Simulation summary

## Ni2TiAs2 (space group P-3m1, no. 164)
DFT (r2SCAN) results
volume: 14.9 Å³ per atom

## AlHfC2 (space group P4/mmm, no. 123)
HISS results
bulk modulus: 205 GPa

## ScRbO2 (space group P6_3/mmc, no. 194), -1% axial strain in the [1-100] direction
DFT (PBEsol) results
remark: without LO-TO splitting
highest zone-center phonon frequency: 588 cm⁻¹

## Nb2MoAu (space group Fm-3m)
hybrid DFT (HSE06) results
formation energy: 0.07 eV per atom

## SnLi2GeSe3S (space group Cm, no. 8), (100)-plane biaxial strain: +1.6%
SevenNet-0 (machine-learned potential) results
volume: 24.9 Å³ per atom

## GaTlSSe (space group C2/m, no. 12), +1.5% axial strain in the [100] direction
hybrid DFT (HSE06) results
calculated band gap: 1.00 eV

## RuTi3 (space group Immm, no. 71)
r2SCAN+SOC results
density of states within about 0.2 eV of the Fermi level: 1.004 states/eV per atom

## BiMgBaF (space group P4/nmm, no. 129), (001)-plane biaxial strain: +2%
DFT (PBEsol) results
remark: doubtful
static dielectric constant: 18.7

## SiS2 (space group Pnnm, no. 58)
rSCAN results
calculated band gap: 1.02 eV

## NiCu2SiO4 (space group P2/m, no. 10)
DFT (PBEsol) results
lowest optical phonon at the zone centre (negative if imaginary): 84.90 cm⁻¹

## Pt2Nb (space group Immm, no. 71), +1.5% shear, axes [100] and [001]
DFT (PBEsol) results
lowest optical phonon at the zone centre (negative if imaginary): 107.3 cm⁻¹

## TeO2 (space group Fdd2)
DFT (r2SCAN) results
volume: 15.8 Å³ per atom
lab value: TeO2 (P41212): volume 14.66 Å³/atom (diffraction)

## Co3Si (space group P6_3/mmc, no. 194), (10-10)-plane biaxial strain: +3%
GFN1-xTB (tight binding) results
remark: without LO-TO splitting
highest zone-center phonon frequency: 391 cm⁻¹

## FeLu3Sb (space group Pm-3m, no. 221)
optB88-vdW results
elastic Debye temperature: 193.6 K

## ZnAu2CaSr (space group Imm2, no. 44), +1% axial strain in the [001] direction
DFT (r2SCAN) results
volume: 24.6 Å³ per atom

## Al2Au2MgBa (space group P-3m1, no. 164)
AM05 results
remark: without LO-TO splitting
highest zone-center phonon frequency: 306 cm⁻¹

## AlTaHfC (space group P-6m2, no. 187), at the lattice parameters of TiTaAlC
DFT (r2SCAN) results
density of states within about 0.2 eV of the Fermi level: 0.294 states/eV per atom

## Be2SSe (space group I-42d), +1.6% uniaxial strain along [100]
RS-DDH results
calculated band gap: 3.87 eV

## RbN3 (space group P4/mmm)
SevenNet-l3i5+D3(BJ) (machine-learned potential) results
volume: 19.6 Å³ per atom

## Hf2MgC (space group R3m, no. 160)
MACE-MPA-0 (machine-learned potential) results
volume: 17.9 Å³ per atom

## Zr3TiO8 (space group P-43m), -0.8% biaxial strain in the (001) plane
HSE06+BSE results
binding energy of the lowest direct exciton: 0.590 eV
energy of the lowest bright exciton: 4.633 eV
refractive index at 589 nm with excitons: 2.358

## Cs2Rb2AuBr3 (space group Cmmm)
r2SCAN+D3(BJ) results
mean electronic relative permittivity: 2.730
long-wavelength refractive index (mean over directions): 1.652

## Al9RhMo2 (space group P312, no. 149)
DFT (PBEsol) results
formation energy: -0.29 eV per atom

## rock-salt PbSe (space group Fm-3m, no. 225), -2.4% axial strain in the [111] direction
B3LYP results
calculated band gap: 1.24 eV
lab value: unstrained PbSe (halite, Fm-3m): band gap 0.27 eV